{"formula": "AlInN2", "sg": "P3m1, no. 156", "xc": "DFT-PBE", "computed band gap E_g [eV]": 0.6, "measured": "Al0.5In0.5N (alloy, wurtzite, P63mc): optical gap 2.56 eV (film, sputtered on sapphire, degenerate n-type 10^20-10^21 cm-3, Burstein-Moss shifted)"}
{"formula": "InLiCl4", "sg": "R-3m, no. 166", "xc": "PBE+D3(BJ)", "computed band gap E_g [eV]": 2.1}
{"formula": "Ta2W3", "sg": "Fmmm", "case": "+2.4% biaxial strain in the (010) plane", "xc": "DFT-PBEsol", "computed band gap E_g [eV]": 0.0}
{"formula": "Mo3W5", "sg": "P2, no. 3", "case": "at 12 GPa", "xc": "AM05", "computed band gap E_g [eV]": 0.0}
{"formula": "SnReSe4", "sg": "P-6m2, no. 187", "xc": "DFT (LDA)", "computed band gap E_g [eV]": 0.0}
{"formula": "hexagonal cadmium(II) selenide", "case": "+0.75% biaxial strain in the (0001) plane", "xc": "DFT-PBE", "computed band gap E_g [eV]": 0.5, "measured": "unstrained CdSe (P63mc): band gap 1.74 eV (300 K)"}
{"formula": "ScBN2", "sg": "P3m1", "case": "on the lattice of AlBN2", "xc": "DFT (LDA)", "computed band gap E_g [eV]": 1.6}
{"formula": "gallium monophosphide", "case": "2D sheet", "xc": "PW91", "computed band gap E_g [eV]": 1.0}
{"formula": "PbBr2", "sg": "Cmce", "case": "+0.5% biaxial strain in the (001) plane", "xc": "DFT-HSE06", "computed band gap E_g [eV]": 3.4, "measured": "unstrained PbBr2 (Pnma): band gap 4.1 eV (8 K, two-photon excitation spectroscopy)"}
{"formula": "GaInO3", "sg": "R3c, no. 161", "xc": "DFT-PBE", "computed band gap E_g [eV]": 1.8, "measured": "GaInO3 (β-Ga2O3 type, C2/m): band gap 3.3 eV (approximate)"}
{"formula": "lithium metaniobate", "sg": "C2/m, no. 12", "xc": "DFT-PBEsol", "computed band gap E_g [eV]": 3.5, "measured": "LiNbO3 (R3c): band gap 4.0 eV (approximate)"}
{"formula": "Cd2SSe", "sg": "Pmn21", "case": "+1.2% shear strain between [100] and [010]", "xc": "PBE0", "computed band gap E_g [eV]": 2.4}
{"formula": "SrAl2TiO6", "sg": "I-42m", "xc": "GW (G₀W₀@PBE)", "computed band gap E_g [eV]": 2.9}
{"formula": "lacunar spinel GaV4S8", "sg": "F-43m, no. 216", "case": "+1.2% uniaxial strain along [001]", "xc": "DFT-PBE", "computed band gap E_g [eV]": 0.0, "measured": "unstrained GaV4S8 (cubic lacunar spinel, F-43m): band gap 0.26 eV (single crystal, 300 K, infrared reflectivity)"}
{"formula": "ZnY2P2Br2", "sg": "R3m, no. 160", "case": "on the lattice of Y2CdP2Br2", "xc": "TPSS", "computed band gap E_g [eV]": 0.3}
{"formula": "NiPt5Ge3Si", "sg": "Amm2, no. 38", "case": "-1% uniaxial strain along [100]", "xc": "DFT-PBEsol", "computed band gap E_g [eV]": 0.0}